First-principles data

Formula & Symmetry & System & Method & Remark & Mean atomic volume [Å^3/atom] & lab value \\
\hline
NbWTi2O8 & Pm, #6 & ε_biax = +2.4% in the (100) plane & PBEsol & - & 11.1 & - \\
FeSi-type RuSi & P213 & - & LDA & - & 12.8 & - \\
ZrWO$_4$ & P4/mmm, No. 123 & - & PET-OMat-S (machine-learned potential) & - & 11.0 & - \\
rocksalt AgCl & Fm$\bar{3}$m, No. 225 & - & PBE & - & 22.0 & volume = 21.33 Å³/atom (diffraction) \\
PdCo$_3$GeSi$_3$ & Pm, No. 6 & - & PBEsol & - & 12.5 & - \\
Ni3Sb & R-3m & - & PET-OMat-S (machine-learned potential) & - & 14.5 & Ni3Sb (Pmmn): volume = 13.02 Å³/atom (diffraction) \\
In$_6$AlAs$_4$Sb$_3$ & R3m, No. 160 & -1% biaxial strain in the (0001) plane & PET-OMat-S (machine-learned potential) & - & 31.2 & - \\
Pb$_2$ZrTiO$_6$ & P4/mmm, No. 123 & - & PBEsol & - & 13.2 & - \\
LaTaP$_2$Cl$_2$ & R$\bar{3}$m, No. 166 & at 2 GPa & r²SCAN & - & 22.6 & - \\
Ta$_3$SbSe$_{10}$ & Pmm2, No. 25 & - & PBEsol & - & 29.7 & - \\
Ga6AlN3As4 & R3m & -1% biaxial strain in the (0001) plane & PBE+D3(BJ) & - & 17.6 & - \\
Rb2NaCo3F12 & C2/m, no. 12 & - & PBE+U & - & 15.8 & - \\
Al$_2$TeSe & P6$_3$mc, No. 186 & - & r²SCAN+D3(BJ) & - & 28.0 & - \\
TaAl$_2$ & P6$_2$22, No. 180 & at 16 GPa & EAM (force field) & - & 15.7 & - \\
In$_4$Sb$_3$P & P$\bar{4}$3m, No. 215 & - & MACE-MPA-0 (machine-learned potential) & - & 33.5 & - \\
Ag$_2$Cu$_2$PF & P4mm, No. 99 & at 20 GPa & SevenNet-l3i5 (machine-learned potential) & - & 12.6 & - \\
Ga$_7$AlN$_8$ & Cm, No. 8 & - & PBE & - & 11.6 & - \\
SnC & P6$_3$mc, No. 186 & - & MACE-MPA-0 (machine-learned potential) & - & 16.1 & - \\
FePtNi$_3$ & I4mm, No. 107 & +2% biaxial strain in the (001) plane & PET-OMat-S (machine-learned potential) & - & 12.2 & - \\
CoNi$_4$Cu$_5$ & P$\bar{6}$m2, No. 187 & -3% biaxial strain in the (0001) plane & PBEsol & - & 10.4 & - \\
ZrSiO$_4$ & P4/nbm, No. 125 & - & r²SCAN & - & 9.7 & ZrSiO4 (I41/amd): volume = 10.99 Å³/atom (diffraction) \\
AuCu3-type MgPd$_3$ & - & - & PBEsol & - & 14.9 & - \\
Ag$_2$Cu$_3$Al$_3$ & C2/m, No. 12 & at 4 GPa & r²SCAN & - & 13.8 & - \\
PbZrO$_2$Br$_2$ & P4mm, No. 99 & - & PBE+D3(BJ) & - & 20.5 & - \\
SiSeBr$_2$ & C2/m, No. 12 & - & rev-vdW-DF2 & - & 26.2 & - \\
beta-WB & - & - & r²SCAN+rVV10 & - & 10.3 & WB (I41/amd): volume = 10.27 Å³/atom (diffraction) \\
SiGe & R3, No. 146 & - & Tersoff (force field) & - & 21.3 & - \\
Ta2O5 & Pmm2 & - & MACE-MPA-0 (machine-learned potential) & doubtful & 12.8 & Ta2O5 (Pmmm): volume = 12.73 Å³/atom (diffraction) \\
CuGaTe$_2$ & R3m, No. 160 & - & PET-MAD-S 1.6 (machine-learned potential) & - & 27.6 & - \\
AlGa3O6 & R3 & - & PET-OMat-S (machine-learned potential) & - & 9.7 & - \\
Hf$_5$CuSn$_3$ & P6$_3$/mcm, No. 193 & - & PBEsol & - & 19.9 & - \\
Pd$_3$Nb$_2$Se$_8$ & Pbam, No. 55 & -2.4% biaxial strain in the (010) plane & PBE & - & 23.5 & - \\